[HSE] tetragonal PbCaTe2 (P4/mmm, no. 123): calculated widest band gap in the vicinity of the Fermi level = 1.607 eV, calculated energy of the lowest unoccupied state relative to the highest occupied state = 1.607 eV
[HSE] cubic calcium chloride (Fm-3m, no. 225): calculated widest band gap in the vicinity of the Fermi level = 6.318 eV, calculated energy of the lowest unoccupied state relative to the highest occupied state = 6.318 eV [observed: CaCl2 (Pnnm): band gap = 10.5 eV (single crystal, XPS and quantum yield)]
[HSE06@PBE] α-BeCl2 (Ibam): calculated widest band gap in the vicinity of the Fermi level = 7.857 eV, calculated energy of the lowest unoccupied state relative to the highest occupied state = 7.857 eV
[HSE06@PBE] LiBO2 (P21/c), Cl substituting for O (4-fold site), 1 in 16: calculated widest band gap in the vicinity of the Fermi level = 3.213 eV, calculated energy of the lowest unoccupied state relative to the highest occupied state = 2.475 eV, total spin moment per cell = 1 μB, largest on-site spin moment = 0.111 μB [observed: undoped LiBO2 (P21/c): optical gap = 7.56 eV (vacuum-UV transmission cutoff)]
[HSE] trigonal Ti3Sr2BaO9 (P-3m1, no. 164), Cl_O (site 2 of 2), 1/18 substitution: calculated widest band gap in the vicinity of the Fermi level = 2.911 eV, calculated energy of the lowest unoccupied state relative to the highest occupied state = 0.000 eV
[GGA-PBEsol] cubic thallium vanadium sulfide (I-43m, no. 217): calculated widest band gap in the vicinity of the Fermi level = 1.856 eV, calculated energy of the lowest unoccupied state relative to the highest occupied state = 1.856 eV [observed: band gap = 1.76 eV (cubic, photoconductivity)]
[PBE0@PBE] hexagonal ordered Mo0.5W0.5S2 (P-6m2, no. 187): calculated widest band gap in the vicinity of the Fermi level = 2.086 eV, calculated energy of the lowest unoccupied state relative to the highest occupied state = 2.086 eV [observed: Mo0.5W0.5S2 (alloy, P63/mmc): band gap = 1.4 eV (photoluminescence at ambient conditions)]
[HSE] Cs6CdZnBr10 (I-42m), neutral Br vacancy (next to 8 Br and 6 Cs), 36-atom cell: calculated widest band gap in the vicinity of the Fermi level = 3.934 eV, calculated energy of the lowest unoccupied state relative to the highest occupied state = 0.000 eV, total spin moment per cell = 1 μB, largest on-site spin moment = 0.097 μB
[mBJ] In4GaSc3N8 (P3m1), neutral In-on-Sc antisite (site 2 of 3), 48-atom cell: calculated widest band gap in the vicinity of the Fermi level = 1.793 eV, calculated energy of the lowest unoccupied state relative to the highest occupied state = 1.793 eV
[r2SCAN+SOC] HfSnS3Se (P3m1): calculated widest band gap in the vicinity of the Fermi level = 0.749 eV, calculated energy of the lowest unoccupied state relative to the highest occupied state = 0.749 eV
[HSE06@PBE] cubic antiperovskite lithium oxybromide, V_O^0, simulation box of 40 atoms: calculated widest band gap in the vicinity of the Fermi level = 3.524 eV, calculated energy of the lowest unoccupied state relative to the highest occupied state = 2.017 eV
[PBE0@PBE] ordered Sb2Se1.5Te1.5, S_Se (6-fold site) in a sheet, 1/6 substitution: calculated widest band gap in the vicinity of the Fermi level = 1.545 eV, calculated energy of the lowest unoccupied state relative to the highest occupied state = 1.545 eV
[GGA-PBEsol] chalcopyrite copper aluminum sulfide, Cu_i^0, simulation box of 32 atoms: calculated widest band gap in the vicinity of the Fermi level = 1.295 eV, calculated energy of the lowest unoccupied state relative to the highest occupied state = 0.000 eV [observed: undoped CuAlS2 (chalcopyrite, I-42d): band gap = 3.49 eV (300 K, direct, electroreflectance)]
[GGA-PBE] pyrochlore yttrium hafnate (Fd-3m, no. 227), Bi_Hf, 1/8 substitution: calculated widest band gap in the vicinity of the Fermi level = 2.333 eV, calculated energy of the lowest unoccupied state relative to the highest occupied state = 0.210 eV
[HSE] hexagonal ordered Mg0.5Zn0.5O (P-6m2, no. 187), N_O (next to 3 Mg and 2 Zn), N doping level: 25%: calculated widest band gap in the vicinity of the Fermi level = 2.082 eV, calculated energy of the lowest unoccupied state relative to the highest occupied state = 0.000 eV, total spin moment per cell = 0.999 μB, largest on-site spin moment = 0.544 μB [observed: Mg0.5Zn0.5O (alloy, P63mc): band gap = 4.5 eV (film)]
[HSE06@PBE] rhombohedral Al2GaInO6 (R3, no. 146), Al_In^0, simulation box of 40 atoms: calculated widest band gap in the vicinity of the Fermi level = 5.038 eV, calculated energy of the lowest unoccupied state relative to the highest occupied state = 5.038 eV
[GGA-PBE] trigonal Zn5CdO6 (P3m1, no. 156): calculated widest band gap in the vicinity of the Fermi level = 0.255 eV, calculated energy of the lowest unoccupied state relative to the highest occupied state = 0.255 eV
[rev-vdW-DF2] trigonal ordered WSe0.5Te1.5 (P3m1, no. 156), Ta_W (next to 3 Se and 3 Te), Ta doping level: 12.5%: calculated widest band gap in the vicinity of the Fermi level = 0.508 eV, calculated energy of the lowest unoccupied state relative to the highest occupied state = 0.000 eV
[GGA-PBEsol] tetragonal lithium cobalt phosphate (I-4, no. 82), H_i^0, simulation box of 35 atoms: calculated widest band gap in the vicinity of the Fermi level = 0.553 eV [observed: undoped LiCoPO4 (Pnma): optical gap = 4.6 eV (powder, main absorption edge in diffuse reflectance)]
[HSE] trigonal Al6As5Sb (P3m1, no. 156): calculated widest band gap in the vicinity of the Fermi level = 1.277 eV, calculated energy of the lowest unoccupied state relative to the highest occupied state = 1.277 eV
[GGA-PBEsol] 2H-silicon carbide, N_C, N doping level: 25%: calculated widest band gap in the vicinity of the Fermi level = 1.919 eV, calculated energy of the lowest unoccupied state relative to the highest occupied state = 0.000 eV [observed: undoped SiC (2H, P63mc): band gap = 3.2 eV]
[GGA-PBE] monoclinic Si2CO6 (C2, no. 5): calculated widest band gap in the vicinity of the Fermi level = 6.344 eV, calculated energy of the lowest unoccupied state relative to the highest occupied state = 6.344 eV
[HSE06+D3(BJ)-ATM] θ-Al2O3 (C2/m), neutral O vacancy (site 2 of 3), 30-atom cell: calculated widest band gap in the vicinity of the Fermi level = 4.654 eV, calculated energy of the lowest unoccupied state relative to the highest occupied state = 4.654 eV [observed: undoped Al2O3 (θ, C2/m): band gap = 7.4 eV]
[PBEsol0] ZrHf3O8 (Pmmm): calculated widest band gap in the vicinity of the Fermi level = 6.006 eV, calculated energy of the lowest unoccupied state relative to the highest occupied state = 6.006 eV